First-principles data

* tetragonal LaC2 in I4/mmm, (110) surface, 5.5 Å film: r²SCAN surface energy 0.67 J/m²
* PbO-type FeTe, free-standing 2D crystal, 2 monolayers: GGA-PBEsol density of states within about 0.2 eV of the Fermi level 0.711 states/eV per atom, spin polarisation near the Fermi level 8.01 %, largest spin moment on one atom 1.981 μB
* SnCdS2 in R3m: PBE+D3(BJ) hole mass (harmonic mean over directions) 0.426 m_e
* wurtzite SiC, neutral Si vacancy, supercell of 36 atoms, under silicon-rich conditions: GGA-PBE formation energy 7.49 eV
* Cu, (110) film, about 10 Å thick: GGA-PBEsol lattice constant a 2.517 Å, lattice constant b 3.559 Å, mean distance to the nearest neighbour 2.474 Å, height between the outermost atoms 8.697 Å
* ordered AlP0.5As0.5 in Pmc2_1: MACE-MPA-0 (machine-learned potential) volume 22.1 Å³ per atom
* Pt4Ni4Ge3Si5 in Pm: r²SCAN formation energy -0.49 eV per atom
* WZnBa2O6 in Fm-3m, neutral Ba vacancy, 40-site supercell: GGA-PBE (remark: doubtful: the moment doesn't fit the electron count, so bands are partly filled on this k-mesh) net spin moment of the cell 0.767 μB, largest spin moment on one atom 0.045 μB
* (11-20) hcp Y surface in P6_3/mmc, film thickness 9.0 Å: r²SCAN (remark: doubtful: it includes the strain energy of another functional's geometry) surface energy 1.08 J/m²
* PbGe4C5 in R3m: GFN1-xTB (tight binding) mean electron effective mass 0.34 electron masses
* (10-10) C14 CrBe2 surface, film thickness 3.6 Å: LDA (remark: doubtful: it includes the strain energy of another functional's geometry) surface energy 3.43 J/m²
* (11-20) alpha-NiS surface, film thickness 3.4 Å: LDA work function 5.01 eV
* YScTa2O8 in P2: GGA-PBEsol mean distance from Ta to its 6 nearest neighbours 2.005 Å
* Sn2InAu, (110) slab, ~7 Å thick, indexed on the ordered crystal's axes: r²SCAN work function 4.21 eV
* WS2, neutral S vacancy in a sheet, 36-site supercell: GGA-PBE electron affinity 4.40 eV
* AlGaO3 in P1, neutral Al-on-Ga antisite defect (6-fold site), 30-atom supercell, referenced to the pure elements: GGA-PBEsol formation energy -2.98 eV
* Al4TaTi in Amm2: r2SCAN+SOC density of states within about 0.2 eV of the Fermi level 0.392 states/eV per atom
* AuNaF4 in I4/mcm, Sn substituting for Au, substitution level 1/4: GGA-PBE theoretical widest gap near the Fermi level 0.992 eV, theoretical gap between filled and empty levels 0.694 eV
* ordered Hf0.5Zr0.5Se1.5Te0.5 in Pm, free-standing 2D crystal, 2 monolayers: PBE+D3(BJ) (remark: doubtful) density of states within about 0.2 eV of the Fermi level 0.134 states/eV per atom
* vacancy-ordered double perovskite SnCs2I6: r²SCAN lattice constant a 11.84 Å [observed: a = 11.628 Å (293 K, diffraction)]
* Bi3Sb3Se3Te2S4, free-standing 2D crystal: LDA ionization potential 5.83 eV
* Al2NP in R3m: SevenNet-l3i5+D3(BJ) (machine-learned potential) shear modulus (Hill average) 35.75 GPa, Young's modulus (Hill average) 96.80 GPa, elastic constant C11 184.0 GPa, elastic constant C12 99.60 GPa, elastic constant C13 60.45 GPa, elastic constant C33 186.9 GPa
* (11-20) HgCdAsI surface in R3m, film thickness 4.4 Å: vdW-DF-cx (remark: doubtful: it includes the strain energy of another functional's geometry) surface energy 0.27 J/m²
* ordered KAl0.5In0.5Te2 in I-42m: GGA-PBEsol volume 32.1 Å³ per atom
* ordered TiNiGe0.5Si0.5 in P2_1/m: r²SCAN lattice constant a 6.184 Å, lattice constant b 3.679 Å, lattice constant c 7.043 Å, density 6.504 g/cm³, mean distance to the nearest neighbour 2.407 Å, β of the conventional cell 90.52 °
* (100) Al2BN3 surface in Cmc2_1, film thickness 13.4 Å: PBEsol+D3(BJ) (remark: doubtful: it includes the strain energy of another functional's geometry) surface energy 3.28 J/m²
* CdZnSSe in P3m1: HSE theoretical band gap 1.63 eV [observed: Cd0.5Zn0.5S0.5Se0.5 (wurtzite, P63mc): band gap = 2.45 eV (film, 300 K, optical transmission)]
* (001) bcc In surface, film thickness 11.5 Å: GGA-PBE work function 3.77 eV [observed: In (I4/mmm): work function = 4.09 eV (polycrystal, photoelectric effect)]
* (110) GaFe surface in Pm-3m, film thickness 6.1 Å: r²SCAN theoretical band gap 0.00 eV
* ordered Ge1.5Si1.5N4 in P-6, neutral N vacancy (next to 2 Ge and 1 Si), 28-atom supercell, referenced to the pure elements: PBE+D3(BJ) (remark: doubtful: it includes the strain energy of another functional's geometry) formation energy 3.11 eV
* (001) rock-salt YSb surface in Fm-3m, film thickness 9.3 Å: GGA-PBE mean distance to the nearest neighbour 3.049 Å, distance between the film's outermost nuclei 6.397 Å, shortest distance between two atoms 2.991 Å
* InGa5S6, sheet: LDA (remark: doubtful: the cell and its end members may not have kept one structure) energy of mixing from InS and GaS as such sheets 9.576 meV/atom